Computed values

crystal & space group & system & theory & incompressibility [GPa] & measured \\
\hline
tetragonal Ru$_5$WSi$_4$ & P4/mmm & - & SevenNet-0 (machine-learned potential) & 275 & - \\
cubic Ni$_2$Li & Fd$\bar{3}$m & - & PBEsol & 119 & - \\
hexagonal Al$_3$Co$_2$W$_3$ & P$\bar{6}$2m & on the lattice of Ti3Co2Al3 & PBEsol & 200 & - \\
trigonal ZrHf$_3$O$_2$Te$_2$ & P3m1 & on the lattice of Hf3ZrC2Te2 & MACE-MPA-0 (machine-learned potential) & 143 & - \\
rhombohedral Pd$_9$Ca$_2$Sr & R$\bar{3}$m & - & MACE-MPA-0 (machine-learned potential) & 91 & - \\
monoclinic TlRbP & C2/m & - & r2SCAN & 26 & - \\
tetragonal Al$_2$NaLiSe$_4$ & I$\bar{4}$2m & - & PET-MAD-S 1.6 (machine-learned potential) & 39 & - \\
monoclinic Al$_5$InN$_5$Sb & Cm & - & MACE-MPA-0 (machine-learned potential) & 80 & - \\
Hf2O & P-3m1 & - & vdW-DF-cx & 189 & - \\
cubic Se & Pm$\bar{3}$m & - & HSE06 & 82 & Se (P3121): bulk modulus 9 GPa \\
orthorhombic InKS & Cmcm & - & PET-MAD-S 1.6 (machine-learned potential) & 31 & - \\
rhombohedral InSbSeTe$_2$ & R3m & - & PET-OMAD-S+D3(BJ) (machine-learned potential) & 47 & - \\
cubic CaGeSe$_2$ & Fd$\bar{3}$m & - & PBEsol & 59 & - \\
trigonal SnMgPbS$_3$ & P3m1 & - & PET-OMAD-S (machine-learned potential) & 62 & - \\
tetragonal Co$_2$MnTi & P4/mmm & - & MACE-MPA-0 (machine-learned potential) & 179 & - \\
orthorhombic RuB & Immm & - & HSE06 & 326 & RuB (P-6m2): bulk modulus 261 GPa (powder) \\
hexagonal NbW$_3$Se$_8$ & P$\bar{6}$m2 & - & GFN1-xTB (tight binding) & 54 & - \\
tetragonal V$_2$ZrN & P4/nmm & - & PBEsol & 220 & - \\
trigonal ZrP$_2$O$_6$Cl$_2$ & P$\bar{3}$m1 & - & rev-vdW-DF2 & 45 & - \\
monoclinic MnCu$_2$SiS$_3$Se & Cm & - & MACE-MPA-0 (machine-learned potential) & 73 & - \\
Mn4ZrFe5 & P4/mmm & at 6 GPa & PET-OMat-S (machine-learned potential) & 209 & - \\
hexagonal VLiTe$_2$ & P6$_3$/mmc & on the lattice of LiNbTe2 & PET-MAD-S 1.6 (machine-learned potential) & 38 & - \\
Sr2CdZnO2Te2 & P3m1 & - & HSE06 & 47 & - \\
monoclinic In$_6$CuNi$_2$Pd & Pm & - & SevenNet-0 (machine-learned potential) & 88 & - \\